Simulation summary

1. cubic InP in F-43m, No. 216, -3% uniaxial strain parallel to [001]: GGA-PBE orientationally averaged effective hole mass (harmonic average) 0.084 m₀, strain energy per atom 4.007 meV/atom, longitudinal stress in uniaxial tension (+) or compression (−) -1.549 GPa; vs lab value: unstrained InP (zincblende, F-43m): hole mass 0.6 m_e
2. zinc-blende AlAs in F-43m, No. 216, +4.5% uniaxial strain parallel to [001]: LAK mean atomic volume 24.0 Å3/atom; vs lab value: unstrained AlAs (F-43m): volume 22.67 Å³/atom (diffraction)
3. trigonal AlGaInP3 in P3m1, No. 156: LAK (remark: doubtful: it includes the strain energy of another functional's geometry) E_f -0.56 eV atom⁻¹
4. rhombohedral BeCu in R-3m, No. 166: LAK computed band gap Eg 0.00 eV
5. hexagonal Co6TaW in P-6m2, No. 187: GGA-PBEsol unit-cell edge length a 5.071 Å, c lattice constant 4.069 Å, ρ 13.16 g/cm3, mean NN distance 2.455 Å
6. cubic Ga2LiRu in Fm-3m, No. 225: revTPSS average DOS within approximately ±0.2 eV of the Fermi level 0.414 states/eV per atom, average Fermi velocity 7.126 10⁵ m/s
7. trigonal ordered In0.5Sc0.5N in P3m1, No. 156: GGA-PBE (remark: doubtful: it includes the strain energy of another functional's geometry) E_f -0.76 eV atom⁻¹
8. hexagonal In2Na in P63/mmc, No. 194: PET-MAD-S 1.6 (machine-learned potential) (remark: without LO-TO splitting) highest-frequency Γ mode without LO–TO splitting 168 cm⁻¹
9. tetragonal ordered Ge0.75Si0.25 in P-4m2, No. 115, +1.5% uniaxial strain parallel to [001]: GGA-PBEsol mean atomic volume 22.1 Å3/atom
10. rock-salt ClK in Fm-3m, No. 225, at 4 GPa: PBE0@PBE computed band gap Eg 7.92 eV; vs lab value: ClK (Fm-3m) at ambient pressure: band gap 8.7 eV
11. PdAuInSb in P3m1: r2SCAN meta-GGA average DOS within approximately ±0.2 eV of the Fermi level 0.329 states/eV per atom, average Fermi velocity 8.940 10⁵ m/s
12. bct In, at 2 GPa: r2SCAN+rVV10 mean atomic volume 24.8 Å3/atom; vs lab value: In (I4/mmm) at ambient pressure: volume 25.49 Å³/atom (diffraction)
13. tetragonal BInP2 in P-4m2, No. 115: DFT-LDA G_VRH 57.72 GPa, VRH Young's modulus 146.7 GPa, elastic stiffness constant C11 183.7 GPa, elastic stiffness constant C12 44.50 GPa, elastic stiffness constant C13 75.99 GPa, elastic stiffness constant C33 211.0 GPa
14. trigonal GaHSnSr in P3m1, No. 156, +3% uniaxial strain parallel to [0001]: HSE06@PBE computed direct band gap 1.111 eV
15. CdZnS2 in P-4m2, at 1 GPa: DFT-LDA computed direct band gap 1.281 eV
16. cubic Cu2O in Pn-3m, No. 224, at 20 GPa: GGA-PBEsol mean atomic volume 11.2 Å3/atom; vs lab value: Cu2O (Pn-3m) at ambient pressure: volume 12.96 Å³/atom (diffraction)
17. trigonal C2K2Pd in P-3m1, No. 164, +0.5% uniaxial strain parallel to [0001]: GGA-PBEsol (remark: doubtful) orientation-averaged phonon thermal conductivity at 300 K 6.713 W m-1 K-1, κph ∥ c at 300 K 16.32 W m-1 K-1, isotopically pure lattice thermal conductivity κ_pure at 300 K, averaged over x, y and z 6.873 W m-1 K-1
18. RuO2 in P42/mnm, +3% biaxial strain in the (001) plane: GGA-PBEsol ρλ figure of merit for c-axis transport 10.21 10⁻¹⁶ Ω m², strain energy per atom 22.25 meV/atom, average in-plane stress (σxx + σyy)/2 (tensile > 0) 10.51 GPa
19. body-centered cubic V, (001) biaxial strain, ε = +1%: r2SCAN meta-GGA (remark: doubtful) ρ(300 K) 31.4 μΩ·cm; vs lab value: unstrained V (Im-3m): resistivity 19.9 μΩ cm (295 K, residual resistivity subtracted)
20. CdS in P63/mmc: GGA-PBEsol computed band gap Eg 0.65 eV; vs lab value: CdS (phase not stated): band gap 2.42 eV (direct, bulk)
21. cubic GaNi2Ta in Fm-3m, No. 225: GGA-PBEsol bulk modulus K 214 GPa
22. breithauptite (NiSb) in P63/mmc: GGA-PBEsol ρ(300 K) 8.9 μΩ·cm
23. antifluorite Rb2Se, (001) biaxial strain, ε = +2.4%: r2SCAN meta-GGA mean atomic volume 44.8 Å3/atom; vs lab value: unstrained Rb2Se (Fm-3m): volume 42.97 Å³/atom (diffraction)
24. pyrite-type MgTe2 in Pa-3, No. 205: PET-OMAD-S (machine-learned potential) bulk modulus K 41 GPa